We ran DFT (LDA) on a two-dimensional (2D) nanosheet of ordered Ta<sub>0.75</sub>Nb<sub>0.25</sub>S<sub>2</sub> and found that its workfunction is 6.2 eV.

When the In<sub>3</sub>P<sub>2</sub>Sb(100) surface (I-4m2) (4.3 Å thick film) is calculated with DFT (LDA), the ionization energy is 4.9 eV.

When the C49-TiSi<sub>2</sub>(001) surface (3.6 Å thick film) is calculated with DFT-PBE, the mean NN distance is 2.452 Å, the extent of the slab's atomic coordinates along the surface normal is 2.021 Å and the min. internuclear distance is 2.365 Å.

When a (010) film of SiO2 (about 9 Å thick) is calculated with SCAN, the CBM depth below vacuum is 4.8 eV.

We ran DFT-PBEsol on a two-dimensional (2D) nanosheet of Al<sub>6</sub>Se<sub>5</sub>S and found that its theoretical energy gap is 2.0 eV.

When CsRbO6Cl2 (R3m) is calculated with PBE+D3 (remark: doubtful: it relaxed to a cell whose proportions differ from the given one's by over 8%), the elastic constant C<sub>33</sub> is 26.68 GPa, the elastic constant C<sub>44</sub> is 10.79 GPa, the maximum zone-centre vibrational frequency of the computational cell is 893.4 cm⁻¹, the mixing energy relative to RbO<sub>3</sub>Cl and CsO<sub>3</sub>Cl in the R3m structure is 5.041 meV atom⁻¹, the Poisson's ratio from the Hill-averaged bulk and shear moduli is 0.288 and the longitudinal acoustic velocity (polycrystalline average) is 3.287 km/s.

We ran DFT-PBEsol on a sheet of Nb2S3Te (Pmn21) (1 layer) and found that its theoretical energy gap is 0.0 eV.

We ran WC on the SnZnCTe(11-20) surface (R3m) (5.7 Å thick film) and found that its workfunction is 4.5 eV.

When tetragonal rutile SnO<sub>2</sub> is calculated with HSE06@PBE, the theoretical energy gap is 2.7 eV. Experimentally, it has a band gap of 3.5 eV (approximate).

When beta-La is calculated with DFT-PBEsol, the density of states within about 0.2 eV of the Fermi energy is 1.766 states/eV per atom and the Fermi velocity averaged over the Fermi surface is 4.536 10⁵ m/s.

We ran DFT-HSE06 on Ag2Cr3S6Te (P-62m) and found that its largest single-site spin moment (m<sub>max</sub>) is 1.570 μB.

When a neutral Si vacancy (site 2 of 2) in LaSi2NbO8 (I-4m2) (36-atom cell, from the pure elements) is calculated with DFT (LDA) (remark: doubtful: it includes the strain energy of another functional's geometry), the ΔE<sub>f</sub> is 9.3 eV.

When a neutral Pb<sub>S</sub> center (next to 3 Pb) in ordered Pb<sub>3</sub>ZnS<sub>1.5</sub>Se<sub>2.5</sub> (Pm) (32-atom simulation cell, with respect to the elemental phases) is calculated with DFT-PBEsol, the ΔE<sub>f</sub> is 3.1 eV.

We ran DFT-HSE06 on Al5P3As2 (R3m) and found that its theoretical energy gap is 2.0 eV.

We ran PBE+D3(BJ) on a neutral Mg<sub>Li</sub> center (site 1 of 5) in ordered Li<sub>2</sub>MgSi<sub>0.5</sub>Sn<sub>0.5</sub> (Cmm2) (periodic cell with 32 atoms) (remark: doubtful) and found that its total spin moment m<sub>s</sub> of the cell is 0.000 μB and its largest single-site spin moment (m<sub>max</sub>) is 0.000 μB.

When the (010) surface of HfTi3N2 (Amm2) (7.0 Å film) is calculated with DFT-PBEsol, the density of states within about 0.2 eV of the Fermi energy is 0.842 states/eV per atom.

When the ordered Mg<sub>0.2</sub>Cd<sub>0.8</sub>S<sub>0.8</sub>Te<sub>0.2</sub>(100) surface (I-4m2) (6.4 Å thick film) is calculated with DFT-PBE, the surface formation energy is 0.4 J m-2.

When a two-dimensional (2D) nanosheet of Sn<sub>2</sub>GeSe<sub>6</sub> is calculated with DFT-PBEsol, the ionization energy is 5.8 eV.

We ran DFT (LDA) on the rutile MoO<sub>2</sub>(001) surface (P4<sub>2</sub>/mnm) (4.0 Å thick film) and found that its density of states within about 0.2 eV of the Fermi energy is 0.277 states/eV per atom.

When a neutral Vac<sub>Sn</sub> center (next to 1 Ge and 3 Sn) in ordered Sn<sub>0.25</sub>Ge<sub>0.75</sub> (P1) (Sn-rich limit, 24-atom supercell) is calculated with DFT-PBEsol, the ΔE<sub>f</sub> is 0.9 eV.

When the Mn<sub>2</sub>CaGe<sub>2</sub>(100) surface (I4/mmm) (3.9 Å thick film) is calculated with DFT-PBEsol, the net magnetization is 1.3 μ_B/atom.

When beta-V<sub>2</sub>Mn<sub>2</sub>O<sub>7</sub> (C2/m) is calculated with DFT (LDA), the largest single-site spin moment (m<sub>max</sub>) is 3.518 μB. Experiment gives V2Mn2O7 (alpha, triclinic, P-1) an ordered moment of 5.19 μB (single crystal, for Mn, 4 K, single-crystal neutron diffraction refinement).

We ran PET-OMat-S (machine-learned potential) on the GaInNAs(11-20) surface (P3m1) (5.6 Å thick film) and found that its surface formation energy is 0.1 J m-2.

We ran DFT-PBE on Li<sub>8</sub>H<sub>6</sub>O<sub>6</sub>BrCl (Pm) and found that its ρ<sub>calc</sub> is 1.728 g/cm^3, its mean NN distance is 1.467 Å, its lattice parameter a is 5.444 Å, its cell parameter along the b axis is 7.536 Å, its c-axis lattice parameter is 6.408 Å and its cell angle beta (conventional cell) is 94.14 degrees.

When AlSc<sub>2</sub> (P6<sub>3</sub>/mmc) is calculated with MACE-MPA-0 (machine-learned potential), the volume per atom is 21 Å³/atom.

We ran DFT (LDA) on a sheet of Sn2SSe (Pmc21) (1 layer) and found that its theoretical energy gap is 1.1 eV.

We ran DFT-PBEsol on ordered Ga<sub>0.75</sub>Al<sub>0.25</sub>As (Pm) and found that its average distance from Ga to its 4 nearest neighbors is 2.453 Å.

When In3AlGa2Zn3O12 (Cm) is calculated with MACE-MPA-0 (machine-learned potential), the bulk modulus B<sub>0</sub> is 153 GPa.

When a neutral Vac<sub>C</sub> center in Si<sub>4</sub>Ge<sub>3</sub>C (P-43m) (periodic cell with 64 atoms) is calculated with DFT-PBE, the density of states within about 0.4 eV of the Fermi energy is 0.198 states/eV per atom.

We ran DFT-r2SCAN on C54 TiGe<sub>2</sub> and found that its density of states within about 0.4 eV of the Fermi energy is 0.352 states/eV per atom.

We ran PET-MAD-S 1.6 (machine-learned potential) on the (010) surface of Ti2HfCN2 (Imm2) (6.5 Å film) and found that its surface formation energy is 1.7 J m-2.

When hexagonal Ta<sub>5</sub>Si<sub>3</sub> (P6<sub>3</sub>/mcm) is calculated with DFT-PBE, the density of states within about 0.4 eV of the Fermi energy is 0.622 states/eV per atom.